Q: What does DFT (PBEsol) give for CoFeMnPt (P4mm) (+1.2% biaxial strain in the (100) plane) (remark: doubtful)?
A: The cell parameter along the c axis is 6.649 Å, the density is 12.04 g/cc, the average nearest-neighbor distance is 2.493 Å, the minimum first-shell coordination distance d_min of Co is 2.410 Å, the maximum first-shell bond length around cobalt is 2.782 Å and the ε_zz (z normal to the (100) plane) is -1.067 %.

Q: What does DFT (PBE) give for tetragonal WO3 (P4/ncc) (-3% biaxial strain in the (100) plane)?
A: The cell parameter along the c axis is 7.730 Å, the density is 7.154 g/cc, the average nearest-neighbor distance is 1.843 Å, the minimum first-shell coordination distance d_min of O is 1.781 Å, the maximum first-shell bond length around oxygen is 1.918 Å and the ε_zz (z normal to the (100) plane) is 0.661 %.
Measurements on unstrained WO3 (P21/c) find a density of 7.16 g/cm³. Measurements on unstrained WO3 (P4/ncc) find a = 5.288, c = 7.863 Å (diffraction).

Q: What does DFT (PBEsol) give for wurtzite zinc sulfide (P6₃mc) (+0.75% biaxial strain in the (10-10) plane)?
A: The cell parameter along the c axis is 6.258 Å, the density is 4.166 g/cc, the average nearest-neighbor distance is 2.323 Å, the minimum first-shell coordination distance d_min of S is 2.323 Å, the maximum first-shell bond length around sulfur is 2.334 Å and the ε_zz (z normal to the (101̄0) plane) is -0.617 %.
Measurements on unstrained ZnS (wurtzite 2H, P63mc) find a density of 4.09 g/cm³ (X-ray density). Measurements on unstrained ZnS (wurtzite, P63mc) find a = 3.814, c = 6.257 Å.

Q: What does r2SCAN meta-GGA give for KLiNb₂O₆ (R3m) (-0.8% biaxial strain in the (0001) plane) (remark: doubtful)?
A: The cell parameter along the c axis is 16.29 Å.

Task: estimate the DFT (PBE) result for AuCdSn2 (P-6m2) (+1.2% uniaxial strain along [11-20]).
Answer: cell parameter along the c axis 11.50 Å, density 8.759 g/cc, average nearest-neighbor distance 2.891 Å, minimum first-shell coordination distance d_min of Sn 2.875 Å, maximum first-shell bond length around tin 3.128 Å and ⟨ε_⊥⟩ -0.456 %

Task: estimate the DFT (PBEsol) result for CdHgO₂ (P4/mmm) (+1.5% uniaxial strain along [100]).
Answer: cell parameter along the c axis 4.737 Å, density 10.45 g/cc, average nearest-neighbor distance 2.369 Å, minimum first-shell coordination distance d_min of Cd 2.369 Å, maximum first-shell bond length around cadmium 2.406 Å and ⟨ε_⊥⟩ -0.584 %

Task: estimate the DFT (PBEsol) result for CdHgS₂ (P3m1) (-2.4% biaxial strain in the (10-10) plane).
Answer: cell parameter along the c axis 6.588 Å, density 6.353 g/cc, average nearest-neighbor distance 2.517 Å, minimum first-shell coordination distance d_min of S 2.512 Å, maximum first-shell bond length around sulfur 2.539 Å and ε_zz (z normal to the (101̄0) plane) 2.782 %

Q: What does DFT (PBE) give for NiAs-type MoN (P63/mmc) (+1.5% biaxial strain in the (10-10) plane)?
A: The cell parameter along the c axis is 5.770 Å, the density is 8.885 g/cc, the average nearest-neighbor distance is 2.191 Å, the minimum first-shell coordination distance d_min of N is 2.191 Å, the maximum first-shell bond length around nitrogen is 2.199 Å and the ε_zz (z normal to the (101̄0) plane) is -1.053 %.
As measured, unstrained MoN (hexagonal) has a density of 9.2 g/cm³ (298 K).